DFT results

triclinic C₄H₉NO₂Se [P1̄] (at 6 GPa) was studied in rVV10 (remark: doubtful: the cell isn't fully relaxed), where its harmonic average of the effective mass of holes over crystal directions equals 2.776 m₀.

monoclinic Cd₂SSe₃Sn [Cm] (+3.6% uniaxial strain along [001]) was studied in B3PW91, where its calculated lowest direct band-gap energy E_dir equals 2.390 eV.

monoclinic NbS₂Se₂Sn [C2/m] (+1.5% shear strain between [010] and [001]) was studied in r²SCAN+D3(BJ), where its electronic DOS in a window of about ±0.2 eV centered on the Fermi energy equals 0.418 states/eV per atom, its strain energy E_s equals 0.717 meV per atom and its τ equals 0.648 GPa.

Within HISS+SOC, orthorhombic intermetallic Ir₄AgCu [Amm2] (+2.4% uniaxial strain along [010], other dimensions held) is found to have a calculated band-gap energy of 0.00 eV.

Within rVV10, triclinic AgBr₁₂Sb₂ [P1̄] (+2.4% biaxial strain in the (001) plane) is found to have a volume per atom of 31.4 Å³ per atom.

Within GGA-PBEsol, orthorhombic cobalt boride Co₅B₂ [Cmmm] is found to have a compression modulus of 259 GPa.

When unstrained O8Sr3V2 (R-3m) is measured, the volume is 14.10 Å³/atom (diffraction). Within CHGNet 0.3.0 (machine-learned potential), palmierite-type O₈Sr₃V₂ (+3% biaxial strain in the (0001) plane) is found to have a volume per atom of 15.3 Å³ per atom.

Within HSE, Cr3Ge [Fm-3m] is found to have an electronic DOS in a window of about ±0.2 eV centered on the Fermi energy of 0.421 states/eV per atom, a spin polarization P close to the Fermi level of -98.25 % and a highest spin moment of any atom of 3.176 μB.

Within SevenNet-l3i5 (machine-learned potential), rhombohedral FGeSr [R3̄m] is found to have a Hill-averaged shear modulus G_H of 17.98 GPa, a Hill-averaged Young's modulus of 47.39 GPa, a ν (Hill average) of 0.318, a longitudinal sound velocity v_l (polycrystalline) of 3.845 km/s, a speed of sound (shear waves, polycrystal) of 1.988 km/s and a θ_D from the mean sound velocity of 237.2 K.

Within MACE-MPA-0 (machine-learned potential), TaWMo4CuIr [Pmm2] is found to have a volume per atom of 15.5 Å³ per atom.

Within mBEEF, monoclinic intermetallic Hf₂FeCo₆ [C2/m] is found to have an electronic DOS in a window of about ±0.2 eV centered on the Fermi energy of 0.740 states/eV per atom, a spin polarization P close to the Fermi level of -40.96 % and a highest spin moment of any atom of 2.364 μB.

monoclinic Br₂Cs₂F₄Hf [C2/m] (+1% biaxial strain in the (001) plane) was studied in LDA, where its calculated lowest direct band-gap energy E_dir equals 4.717 eV.

cubic intermetallic Pt₇Pb [Fm3̄m] (-1% biaxial strain in the (110) plane) was studied in r²SCAN, where its strain energy E_s equals 1.677 meV per atom and its mean biaxial stress (tension positive) equals -1.692 GPa.

Within r²SCAN+D3(BJ), Sc3SnN2 [P63/mmc] is found to have an electronic DOS in a window of about ±0.4 eV centered on the Fermi energy of 0.237 states/eV per atom.

Within PET-OMAD-S (machine-learned potential), rhombohedral Cl₃Li₃MoO₃ [R3] (remark: without LO-TO splitting) is found to have a highest Γ-point phonon frequency of 844 cm⁻¹.

monoclinic lithium tin hydride LiSnH [P2₁/m] was studied in vdW-DF, where its ΔH_f equals -0.15 eV/atom.